First-principles data

DFT-PBE gives a neutral Ta interstitial in M'-YTaO4 (P2/c) (24-atom cell) a max. displacement of host atoms of 0.290 Å.

DFT-PBEsol predicts that a sheet of BN has an electron affinity χ of 1.25 eV.

BKS (force field) gives α-cristobalite SiO<sub>2</sub> a cell volume per atom of 13.2 Å³/atom. In the lab, SiO2 (P41212) shows a volume of 14.35 Å³/atom (diffraction).

SevenNet-l3i5 (machine-learned potential) predicts that cubic ordered Li<sub>2</sub>Zn<sub>0.5</sub>Cd<sub>0.5</sub>Cl<sub>4</sub> (F-43m) has a bulk elastic modulus of 29 GPa.

DFT-PBEsol predicts that Nb substituting for Ti in Ti2SiGe (Cmmm) (6.25% Nb) has an electronic DOS in a window of about ±0.4 eV centered on the Fermi energy of 0.625 states/eV per atom.

PW91 predicts that the (001) surface of ZrTi4N5 (I4/m) (6.4 Å film) has a theoretical electronic band gap of 0.00 eV.

DFT (LDA) predicts that a sheet of monoclinic MoSeTe (Pm) (1-layer slab) has an electronic DOS in a window of about ±0.2 eV centered on the Fermi energy of 0.238 states/eV per atom.

DFT-PBEsol predicts that the point defect V<sub>Mg</sub><sup>0</sup> (site 4 of 4) in monoclinic ordered MgS<sub>0.25</sub>Se<sub>0.75</sub> (Pm) (32-atom simulation cell) has a theoretical max. energy gap near E<sub>F</sub> of 2.296 eV and a theoretical E<sub>LUMO</sub> − E<sub>HOMO</sub> of 0.000 eV.

RPBE gives a (10-10) slab of hexagonal hafnium nickel antimonide (HfNi<sub>2</sub>Sb) (P6<sub>3</sub>/mmc) (7.3 Å thick layer) an E<sub>vac</sub> − E<sub>F</sub> of 3.33 eV.

DFT-PBEsol predicts that a (010) slab of demicheleite-(I) (BiSI) (6.2 Å thick layer) has an ionization potential (IP) of 5.49 eV. In the lab, BiSI (Pnma) shows an ionisation energy of 6.1 eV (approximate; BiOI contamination observed on sample surface).

DFT-PBEsol gives the (001) orthorhombic Ti<sub>2</sub>CN surface (Pmmn) (6.0 Å thick layer) a surface energy γ of 4.06 J/m^2.

SevenNet-0 (machine-learned potential) predicts that RuCoNiCu (I-4m2) has a heat of formation of 0.21 eV atom⁻¹.

DFT-PBEsol gives the (001) monoclinic ordered Zr<sub>0.5</sub>Ti<sub>0.5</sub>Si<sub>0.5</sub>Ge<sub>0.5</sub> surface (P2<sub>1</sub>/m) (13.6 Å thick layer) an E<sub>vac</sub> − E<sub>F</sub> of 2.89 eV.

DFT (LDA) gives monoclinic tantalum niobium oxide (TaNbO<sub>5</sub>) (P2<sub>1</sub>/m) (remark: doubtful: it includes the strain energy of another functional's geometry) a heat of formation of -3.12 eV atom⁻¹.

DFT-PBE gives InAlP2 (Cm) a cell volume per atom of 23.5 Å³/atom.

r2SCAN+D3(BJ) predicts that a sheet of 2H-WSSe (P6<sub>3</sub>mc) (1-layer slab) (remark: doubtful) has an ionization potential (IP) of 5.97 eV.